1. Co4Al3Ge (space group Pmmm), -2% uniaxial strain along [001]: DFT-PBEsol lattice parameter along the a axis 2.951 Å, b-axis lattice constant 3.924 Å, c-axis length 7.827 Å, density 7.133 g cm⁻³, mean nearest-neighbour distance 2.427 Å, d_min(Al–first shell) 2.426 Å
2. Si9C7 (space group P3m1, No. 156), under an applied pressure of 2 GPa: r2SCAN+rVV10 lattice parameter along the a axis 2.815 Å, c-axis length 25.59 Å, density 3.184 g cm⁻³, mean nearest-neighbour distance 1.876 Å, d_min(C–first shell) 1.537 Å, longest C–neighbour distance in the first coordination sphere 1.905 Å
3. C6H4ClNO2 (space group P1, No. 1): r2SCAN+D3(BJ) lattice parameter along the a axis 3.646 Å, b-axis lattice constant 6.897 Å, c-axis length 6.988 Å, density 1.723 g cm⁻³, mean nearest-neighbour distance 1.204 Å, d_min(H–first shell) 1.048 Å; vs experimental value: a = 3.678, b = 6.937, c = 7.037 Å (single crystal, 90 K, single-crystal X-ray diffraction, on the paper's own axes)
4. KAlTe2 (space group P42/m, No. 84), -3% (001) biaxial strain: hybrid DFT (HSE06) lattice parameter along the a axis 7.674 Å, c-axis length 6.405 Å, density 2.829 g cm⁻³, mean nearest-neighbour distance 2.832 Å, d_min(K–first shell) 3.468 Å, longest K–neighbour distance in the first coordination sphere 4.158 Å
5. double perovskite Ba2CuOsO6, -1.5% (001) biaxial strain: DFT-PBEsol lattice parameter along the a axis 5.501 Å, c-axis length 8.750 Å, density 7.830 g cm⁻³, mean nearest-neighbour distance 2.092 Å, d_min(O–first shell) 1.907 Å, longest O–neighbour distance in the first coordination sphere 2.016 Å
6. N (space group Immm, No. 71): HSE06+D3 lattice parameter along the a axis 3.658 Å, b-axis lattice constant 4.667 Å, c-axis length 4.999 Å, density 1.090 g cm⁻³, mean nearest-neighbour distance 1.102 Å, d_min(N–first shell) 1.102 Å; vs experimental value: N2 (solid): density = 1.026 g/cm³ (solid nitrogen, cryogenic)
7. Fe4ZnGa (space group C2/m, No. 12), FM configuration: DFT-PBEsol lattice parameter along the a axis 8.579 Å, b-axis lattice constant 4.028 Å, c-axis length 4.994 Å, density 8.473 g cm⁻³, mean nearest-neighbour distance 2.444 Å
8. Y2GaAl4Si (space group Amm2, No. 38), +0.75% (001) biaxial strain: DFT (r2SCAN) lattice parameter along the a axis 4.587 Å, b-axis lattice constant 6.155 Å, c-axis length 10.84 Å, density 4.162 g cm⁻³, mean nearest-neighbour distance 2.745 Å, d_min(Al–first shell) 2.592 Å
9. SnCd3SeTe3 (space group Amm2, No. 38): hybrid DFT (HSE06) lattice parameter along the a axis 4.528 Å, b-axis lattice constant 10.50 Å, c-axis length 11.09 Å, density 5.781 g cm⁻³, mean nearest-neighbour distance 2.812 Å, d_min(Cd–first shell) 2.695 Å
10. Ni5Al (space group Pmmn, No. 59): DFT (r2SCAN) lattice parameter along the a axis 3.520 Å, b-axis lattice constant 7.444 Å, c-axis length 4.953 Å, density 8.200 g cm⁻³, mean nearest-neighbour distance 2.455 Å
11. PbHg3SSe3 (space group P3m1, No. 156): hybrid DFT (HSE06) lattice parameter along the a axis 4.341 Å, c-axis length 15.14 Å, density 7.243 g cm⁻³, mean nearest-neighbour distance 2.676 Å, d_min(Pb–first shell) 2.880 Å, longest Pb–neighbour distance in the first coordination sphere 3.101 Å
12. Zr2WRu3Si3 (space group Amm2, No. 38), -1.5% (001) biaxial strain: DFT (r2SCAN) lattice parameter along the a axis 3.677 Å, b-axis lattice constant 10.81 Å, c-axis length 6.759 Å, density 9.317 g cm⁻³, mean nearest-neighbour distance 2.518 Å, d_min(Si–first shell) 2.371 Å
13. BiSb3S3Te3 (space group Pm, No. 6): r2SCAN+D3(BJ) lattice parameter along the a axis 7.194 Å, b-axis lattice constant 4.131 Å, c-axis length 10.34 Å, density 5.861 g cm⁻³, mean nearest-neighbour distance 2.724 Å, β (conventional cell) 103.8 deg
14. Ga3AlTeSe3 (space group P3m1), at 4 GPa: HSE06+D3 lattice parameter along the a axis 3.754 Å, c-axis length 31.06 Å, density 5.264 g cm⁻³, mean nearest-neighbour distance 2.450 Å, d_min(Al–first shell) 2.430 Å, longest Al–neighbour distance in the first coordination sphere 2.569 Å
15. CsMoTeO6 (space group P312, No. 149): DFT (r2SCAN) lattice parameter along the a axis 5.346 Å, c-axis length 6.605 Å, density 4.596 g cm⁻³, mean nearest-neighbour distance 2.083 Å
16. CoNi2Zn (space group P4mm): DFT-PBEsol lattice parameter along the a axis 2.514 Å, c-axis length 6.923 Å, density 9.175 g cm⁻³, mean nearest-neighbour distance 2.444 Å
17. Ge3Sn3Si2 (space group Cm, No. 8): hybrid DFT (HSE06) lattice parameter along the a axis 8.394 Å, b-axis lattice constant 8.403 Å, c-axis length 7.263 Å, density 4.999 g cm⁻³, mean nearest-neighbour distance 2.478 Å, β (conventional cell) 125.2 deg
18. C8H8OSe2 (space group P-1, No. 2), under an applied pressure of 0.5 GPa: HSE06+D3 lattice parameter along the a axis 6.867 Å, b-axis lattice constant 7.940 Å, c-axis length 8.148 Å, density 2.276 g cm⁻³, mean nearest-neighbour distance 1.225 Å, d_min(C–first shell) 1.086 Å
19. Sc3RuCoGa4 (space group P-6, No. 174): DFT (r2SCAN) lattice parameter along the a axis 7.228 Å, c-axis length 3.249 Å, density 6.481 g cm⁻³, mean nearest-neighbour distance 2.612 Å, d_min(Sc–first shell) 2.632 Å, longest Sc–neighbour distance in the first coordination sphere 3.249 Å
20. delafossite CuAlO2 (space group R-3m, No. 166): hybrid DFT (HSE06) lattice parameter along the a axis 2.852 Å, c-axis length 16.95 Å, density 5.111 g cm⁻³, mean nearest-neighbour distance 1.875 Å, d_min(O–first shell) 1.865 Å, longest O–neighbour distance in the first coordination sphere 1.906 Å; vs experimental value: a = 2.86, c = 16.95 Å (delafossite), density = 5.06 g/cm³ (delafossite)
21. Cd4SSe2Te (space group P-4m2, No. 115): hybrid DFT (HSE06) lattice parameter along the a axis 4.386 Å, c-axis length 12.29 Å, density 5.387 g cm⁻³, mean nearest-neighbour distance 2.653 Å, d_min(Cd–first shell) 2.583 Å, longest Cd–neighbour distance in the first coordination sphere 2.803 Å
22. GdFeO3-type SrRuO3: DFT-PBEsol lattice parameter along the a axis 5.499 Å, b-axis lattice constant 7.797 Å, c-axis length 5.533 Å, density 6.627 g cm⁻³, mean nearest-neighbour distance 2.074 Å, d_min(Ru–first shell) 1.980 Å; vs experimental value: a = 5.57 Å (on the paper's own axes), density = 6.484 g/cm³ (orthorhombic)
23. Sc2VAsO8 (space group Amm2, No. 38): hybrid DFT (HSE06) lattice parameter along the a axis 6.646 Å, b-axis lattice constant 5.608 Å, c-axis length 8.407 Å, density 3.644 g cm⁻³, mean nearest-neighbour distance 1.747 Å, d_min(O–first shell) 1.648 Å
24. NiAs-type VS: DFT (r2SCAN) lattice parameter along the a axis 3.176 Å, c-axis length 6.061 Å, density 5.206 g cm⁻³, mean nearest-neighbour distance 2.379 Å; vs experimental value: a = 3.34, c = 5.785 Å (NiAs type), density = 4.89 g/cm³ (hexagonal, theoretical density)